First-principles data

Q: What does PBEsol give for CsCl-type RuAl (3 GPa)?
A: The lattice constant a is 2.962 Å, the density is 8.180 g/cm³, the mean distance to the nearest neighbour is 2.565 Å, the shortest distance from Al to its first shell of neighbours is 2.565 Å, the longest distance from Al to its first shell of neighbours is 2.565 Å and the change in volume is -1.310 %.
In the lab, RuAl (Pm-3m) at ambient pressure shows a = 2.992 Å (quoted from Fleischer et al.). In the lab, RuAl (B2, Pm-3m) at ambient pressure shows a density of 7.95 g/cm³.

Task: estimate the PBEsol result for γ-TiAl [P4/mmm] (biaxial ε∥ = +1.5%, (001) plane) (remark: without LO-TO splitting).
Answer: highest zone-center phonon frequency 311 cm-1

Q: What does SevenNet-0 (machine-learned potential) give for MoRu2Al [P4/mmm]?
A: The volume is 14 Å³/atom.

Task: estimate the r2SCAN+D3(BJ) result for hexagonal H2CdO2.
Answer: theoretical band gap 2.3 eV
In the lab, H2CdO2 (P-3m1) shows a band gap of 4.45 eV (nanostructure, 40 nm, optical absorption).

Q: What does LDA give for TiIn3N4 [Pm-3m]?
A: The volume is 12 Å³/atom.

Q: What does PET-MAD-S 1.6 (machine-learned potential) give for NbIn [I41/amd]?
A: The formation energy is 0.0 eV/atom.

Task: estimate the PET-OMat-S (machine-learned potential) result for VTaN2 [Imm2].
Answer: shear modulus (Hill average) 226.2 GPa, Young's modulus (Hill average) 554.0 GPa, Poisson's ratio (Hill average) 0.224, longitudinal speed of sound in a polycrystal 7.624 km/s, transverse speed of sound in a polycrystal 4.546 km/s and elastic Debye temperature 698.8 K

Task: estimate the AM05 result for antifluorite Li2S (biaxially strained by +2.4% in the (111) plane, cell otherwise fixed).
Answer: hole mass (harmonic mean over directions) 0.750 m_e, energy relative to the unstrained cell 5.277 meV/atom and mean in-plane stress, positive in tension 2.163 GPa

Task: estimate the PET-MAD-S 1.6 (machine-learned potential) result for 2H-LiNbS2 (-1.5% uniaxial strain parallel to [0001]).
Answer: volume 16 Å³/atom
Experimentally, unstrained LiNbS2 (P63/mmc) has a volume of 15.49 Å³/atom (diffraction).

Q: What does PBEsol give for Rb2PtC2 [P-3m1] (remark: doubtful)?
A: The hole mass (harmonic mean over directions) is 0.394 m_e.

Q: What does PBEsol give for wurtzite ZnSe [P63mc]?
A: The volume is 22 Å³/atom.
In the lab, ZnSe (P63mc) shows a volume of 22.39 Å³/atom (diffraction).

Task: estimate the PBEsol+D3(BJ) result for BeCdZnTe3 [P3m1].
Answer: theoretical band gap 1.2 eV

Q: What does r2SCAN give for TaNbGe [P3m1]?
A: The resistivity times mean free path, ρλ (mean over directions) is 15.51 10⁻¹⁶ Ω m², the resistivity times mean free path, ρλ (in the basal plane) is 14.51 10⁻¹⁶ Ω m², the resistivity times mean free path, ρλ (along c) is 17.98 10⁻¹⁶ Ω m², the Poisson's ratio (Hill average) is 0.396, the longitudinal speed of sound in a polycrystal is 4.480 km/s and the transverse speed of sound in a polycrystal is 1.857 km/s.

Q: What does PBEsol give for magnesite (MgCO3) [R-3c] (at 3 GPa)?
A: The lowest optical phonon at the zone centre (negative if imaginary) is 223.0 cm⁻¹, the mean lattice thermal conductivity at 300 K is 18.27 W/(m K), the lattice thermal conductivity across the c axis at 300 K is 18.24 W/(m K), the lattice thermal conductivity along the c axis at 300 K is 18.33 W/(m K) and the mean lattice thermal conductivity at 300 K with a single isotope of each element is 18.64 W/(m K).
Measurements on MgCO3 (magnesite, R-3c) at ambient pressure find a thermal conductivity of 5.83 W/(m K) (polycrystal, 298 K, average over crystal orientations), a thermal conductivity of 5.84 W/(m K) (293 K) and a thermal conductivity of 5.83 W/(m K).

Task: estimate the PBE+D3(BJ) result for cubic AlAs (-1% uniaxial strain parallel to [001]).
Answer: volume 23 Å³/atom
As measured, unstrained AlAs (F-43m) has a volume of 22.67 Å³/atom (diffraction).

Task: estimate the PBE result for Sr2NI [R-3m].
Answer: theoretical band gap 1.9 eV